LDA predicts that InAlBN3 in P3m1 has an average volume per atom of 10.3 Å³ per atom.

PBE predicts that SnGeTiSiO8 in Imm2, #44 (remark: doubtful: it includes the strain energy of another functional's geometry) has an E_f of -2.04 eV atom⁻¹.

r2SCAN+D3(BJ)-ATM predicts that SnTiSr2O6 in Pmm2, #25 (P = 2.5 GPa) (remark: doubtful) has an average electron effective mass of 0.95 mₑ.

r2SCAN gives BP in Fm-3m an average volume per atom of 10.1 Å³ per atom. In experiments on BP (F-43m), the volume is 11.77 Å³/atom (diffraction).

PBE predicts that aluminum arsenide in Cmcm, #63 (remark: doubtful) has a density of states N(E) averaged over approximately E_F ± 0.4 eV of 0.381 states/eV per atom and an energy relative to zinc blende of 281.9 meV/atom.

PBE gives CuPt-ordered GaInSb2 in R3m, #160 (+2% axial strain along [0001] at fixed cross-section) an elastic strain energy of 3.146 meV/atom and a stress along the uniaxial loading direction (positive for tension) of 1.555 GPa.

PBEsol predicts that YAlO3 in P3m1, #156 has an incompressibility of 102 GPa. In experiments on YAlO3 (Pnma), the bulk modulus is 200.4 GPa.

PBE predicts that platinum silicide in P213, #198 (in the CoSi lattice) (remark: without LO-TO splitting) has a highest-frequency Γ mode without LO–TO splitting of 513 cm⁻¹.

CHGNet 0.3.0 (machine-learned potential) predicts that PZT 50/50 in P4mm, #99 ((100)-plane biaxial strain: -3.6%) has an elastic strain energy of 15.83 meV/atom and an average in-plane normal stress (+ tensile, − compressive) of -4.904 GPa.

MACE-MPA-0 (machine-learned potential) gives AlWCr2N4 in P3m1, #156 a frequency of the lowest Γ-point optical mode (negative values denote imaginary frequencies) of 52.20 cm⁻¹.

PBEsol predicts that an ultrathin sheet of WTeSe has a frequency of the lowest Γ-point optical mode (negative values denote imaginary frequencies) of 140.3 cm⁻¹.

PET-OMAD-S (machine-learned potential) predicts that WVTaN3 in Amm2, #38 has an average volume per atom of 9.8 Å³ per atom.

AM05 predicts that calcium chloride in Fm-3m, #225 ((001) in-plane biaxial strain of +3%, no out-of-plane cell relaxation) has an elastic strain energy of 12.60 meV/atom and an average in-plane normal stress (+ tensile, − compressive) of 2.710 GPa.

LDA predicts that selenium in Pmma, #51 ((001)-plane biaxial strain: +3%) has a density of states N(E) averaged over approximately E_F ± 0.2 eV of 0.514 states/eV per atom and a ⟨v_F⟩ of 9.395 10⁵ m/s.

PBEsol predicts that InAg3 in Pm-3m, #221 (in the Cd3In lattice) has a density of states N(E) averaged over approximately E_F ± 0.2 eV of 0.362 states/eV per atom.

CHGNet 0.3.0 (machine-learned potential) gives L12 GaFe3 an elastic stiffness coefficient c11 of 87.36 GPa, an elastic stiffness coefficient c12 of 91.76 GPa and an elastic stiffness coefficient c44 of 37.06 GPa.

LDA gives LiMn2Te4 in Fd-3m (spins ferromagnetic) a computed energy gap of 0.00 eV.

PBEsol gives ZnCd3Se4 in P-43m an average electron effective mass of 0.06 mₑ.

vdW-DF-C09 predicts that MoFePSb in Pm, #6 (remark: doubtful) has an average volume per atom of 15.5 Å³ per atom.

r2SCAN predicts that scandium tantalate in Pmn21, #31 (remark: doubtful) has a directionally averaged hole effective mass (harmonic mean) of 3.863 mₑ.

PBEsol predicts that GeSiAs2O in Cc, #9 has a directionally averaged hole effective mass (harmonic mean) of 0.495 mₑ, a Hill-averaged shear modulus G_H of 24.98 GPa, a Hill-averaged Young's modulus of 58.36 GPa, a Voigt-Reuss-Hill Poisson ratio ν_VRH of 0.168 and a polycrystalline longitudinal sound velocity of 3.799 km s⁻¹.

SevenNet-0 (machine-learned potential) predicts that Ag2Cl3 in R-3c, #167 has an average volume per atom of 23.7 Å³ per atom.

MACE-MPA-0+D3(BJ) (machine-learned potential) predicts that CdAl2Te4 in Fd-3m has a Hill-averaged shear modulus G_H of 16.47 GPa, a Hill-averaged Young's modulus of 44.78 GPa, an elastic stiffness coefficient c11 of 63.03 GPa, an elastic stiffness coefficient c12 of 48.01 GPa, an elastic stiffness coefficient c44 of 27.66 GPa and a Voigt-Reuss-Hill Poisson ratio ν_VRH of 0.359.

GW (G0W0 from PBE) gives MoSSe in P63mc (remark: doubtful: the k-points may have missed a band edge, or a crossing of bands) a computed energy gap of 1.11 eV. When MoSSe (P3m1) is measured, the optical gap is 1.78 eV (film, 1 layer, 0 K, photoluminescence of the neutral exciton).

PBE0 gives cubic perovskite barium titanium oxide (uniaxial [110] strain of +1%) a computed E_g^dir of 3.869 eV. In the lab, unstrained BaTiO3 (Pm-3m) shows a band gap of 3.41 eV (thermal gap from high-temperature equilibrium conductivity (above 600 C), conductivity minimum vs PO2).

PBEsol gives Pb2SeTe in R-3m, #166 ((0001)-plane biaxial strain: +2%) (remark: without LO-TO splitting) a highest-frequency Γ mode without LO–TO splitting of 119 cm⁻¹.

rSCAN gives copper scandium oxide in P4/mmm, #123 a density of states N(E) averaged over approximately E_F ± 0.2 eV of 0.287 states/eV per atom and a ⟨v_F⟩ of 5.325 10⁵ m/s.

PBE predicts that Ti2PbBaO6 in Amm2, #38 (in the BaPbZr2O6 lattice) has an average electron effective mass of 1.32 mₑ.

PBE+D3(BJ) predicts that Nb4S3Se5 in Cm, #8 has an average Nb-site bond length (6 nearest neighbors) of 2.547 Å.

PBE gives BiGaMo6 in Pm-3, #200 a density of states N(E) averaged over approximately E_F ± 0.2 eV of 0.537 states/eV per atom.

GFN1-xTB (tight binding) gives Ge3Si in P3m1 an average volume per atom of 23.7 Å³ per atom.

LDA gives silicon carbide in R-3m, #166 an average volume per atom of 10.8 Å³ per atom. Measurements on SiC (R3m) find a volume of 10.33 Å³/atom (diffraction).